At the r2SCAN level, hexagonal MgAu2Ga [P6_3/mmc, No. 194] shows a D_calc of 11.20 g cm⁻³, an energy relative to competing phases of -21 meV per atom, a cohesive energy per atom of 3.29 eV per atom and a D(EF) of 0.21 per eV per atom.
According to the study of adsorption in HSE06+D4 (starting from r2SCAN's structures), the (0001) surface of CaTbPd2P2 [P63/mmc] has an adsorption energy ΔE_H calculated with HSE06+D4 of -0.58 eV, a HSE06-D4 adsorption energy of CO of -0.68 eV and a HSE06+D4 adsorption energy difference ΔE_H* − ΔE_CO* of 0.10 eV.
According to r2SCAN, monoclinic CaSmAlTiO6 [Pc, No. 7] has an atomic volume of 10.8 Å³ per atom.
At the r2SCAN level, orthorhombic SrLaHfTaO7 [Imma, No. 74] shows a bulk modulus B0 of 167 GPa.
In experiments on BaH2 (Pnma), the volume is 18.54 Å³/atom (diffraction). At the r2SCAN level, BaH2 [Fm-3m] shows an atomic volume of 21.2 Å³ per atom.
According to HSE06, orthorhombic TiVO4 [C222_1, No. 20] has a largest site-resolved magnetic moment of 0.76 μ_B, a saturation magnetic polarisation Js of 0.17 T and an energy change from FM to the most stable non-FM ordering of 7 meV per magnetic atom.
According to r2SCAN+rVV10, tetragonal Ta4PdPb [P4/nmm, No. 129] has an atomic volume of 19.4 Å³ per atom.
According to r2SCAN, the (021) face of monoclinic NaLiHgZnGa2S6 [C2, No. 5] has a surface energy γ of 0.45 J/m².
At the r2SCAN+rVV10 level, PbBi25MnThTe7Se11S3 [P1] shows a formation energy of -0.38 eV per atom.
According to r2SCAN+rVV10, a neutral O vacancy defect (VO) in trigonal SrBi2O6 [P-31m, No. 162] (O-rich) has a defect formation enthalpy ΔHf of 2.02 eV.
According to r2SCAN, the (100) face of cubic CoNi3Si8 [Pm-3m, No. 221] (spin polarisation off) has a surface energy γ of 1.95 J/m².
At the r2SCAN level, Ba7Nb2O12 [R32] shows a magnetic moment per atom of 0.00 μ_B/atom.
At the r2SCAN level, tetragonal LaRuPtSi2 [P4/nmm, No. 129] shows an average energy of a set of vacancies of 1.68 eV.
When ZnS (P63mc) is measured, the band gap is 3.91 eV (2H, 2 K, gap at Gamma). According to HSE06, wurtzite ZnS [P63mc] has a computed E_gap of 3.49 eV.
At the r2SCAN level, monoclinic GdBiO3 [P2_1/m, No. 11] shows a formation energy of -2.50 eV per atom.
As measured, SrPbO3 (Pnma) has a formation enthalpy of -949.4 kJ/mol (powder, 298.15 K, isoperibol solution calorimetry in 6M HCl). According to r2SCAN, orthorhombic SrPbO3 [Pnma, No. 62] has a formation energy of -1.93 eV per atom.
At the r2SCAN level, tetragonal HgCdSi2As4 [I-4, No. 82] shows a hydrogenic donor ionization energy ED of 2.2 meV, an orbit radius of a donor electron in the hydrogenic model of 182.3 Å and a static relative permittivity εr screening a point charge of 17.7.
According to r2SCAN, monoclinic Sn3GeO8 [P2/m, No. 10] has a shear elastic modulus of 106 GPa and an E of 273 GPa.
According to r2SCAN, triclinic Ru5ZnAl7 [P-1, No. 2] has a magnetic moment per atom of 0.00 μ_B/atom.
At the r2SCAN+rVV10 level, AlSbO3 [R-3] shows an energy per unit area required to peel a layer from the bulk of 15.3 meV/Å².
According to r2SCANh, monoclinic Ag15Ge2P15N32 [P2, No. 3] has a computed band-gap energy (incl. SOC) of 2.70 eV, a D_calc of 6.25 g cm⁻³ and an energy relative to competing phases of 136 meV per atom.
According to r2SCAN, CrV3O9 [C2/c] has a largest site-resolved magnetic moment of 2.29 μ_B, a saturation magnetic polarisation Js of 0.00 T and an energy change from FM to the most stable non-FM ordering of -5 meV per magnetic atom.
According to r2SCAN, Mo2SiC [P63/mmc] has a bulk modulus B0 of 238 GPa.
According to r2SCAN, the (112) surface of CoSn2 [I4/mcm] has a surface energy γ of 0.71 J/m².
According to r2SCAN, the (11-1) face of monoclinic Li3CuGa4Si8O24 [C2, No. 5] has a surface energy γ of 1.23 J/m².
According to r2SCAN, monoclinic LaIrO4 [P2_1/c, No. 14] has an equilibrium crystal shape (ECS) elongation of 1.23, a Wulff shape flatness of 1.18, a Wulff area ratio A_{hkl}/A_total for the dominant form of 27 %, a Wulff-averaged surface energy of 0.95 J/m², a formation energy at a particle size of 5 nm of -1.952 eV per atom and a sphericity of the equilibrium crystal shape of 0.91.
At the r2SCAN level, orthorhombic Sc2ZrGe3 [Cmcm, No. 63] shows a formation energy of -0.89 eV per atom.
At the r2SCAN, harmonic level, hexagonal KGa2Mo6N9 [P-6, No. 174] shows a r2SCAN-calculated lowest optical vibrational frequency at Γ (minus sign for imaginary modes) of 116 cm-1, a max. phonon frequency at q = 0 (r2SCAN, without NAC) of 780 cm-1, a lowest cell-doubling phonon frequency (r2SCAN, negative if imaginary) of 41 cm-1, a largest imaginary phonon frequency (r2SCAN, given as negative, 0 if none) of 0 cm-1, a maximum phonon frequency (r2SCAN) of 780 cm-1 and a mean phonon wavenumber at the r²SCAN level of 397 cm-1.
At the r2SCAN level, tetragonal Cu2Cd5InS8 [P-42m, No. 111] shows a D_calc of 4.74 g cm⁻³, an energy relative to competing phases of 44 meV per atom, a cohesive energy per atom of 3.11 eV per atom and a D(EF) of 0.39 per eV per atom.
At the r2SCAN+rVV10 level, triclinic ZnSbO3F [P-1, No. 2] shows a shear elastic modulus of 69 GPa and an E of 182 GPa.
In the lab, Bi2O3 (P21/c) shows a band gap of 2.8 eV (approximate). According to HSE06, Bi2O3 [Pnma] has a computed E_gap of 3.02 eV.
At the r2SCAN level, hexagonal V4Au2C3 [P-6m2, No. 187] shows an atomic volume of 11.4 Å³ per atom.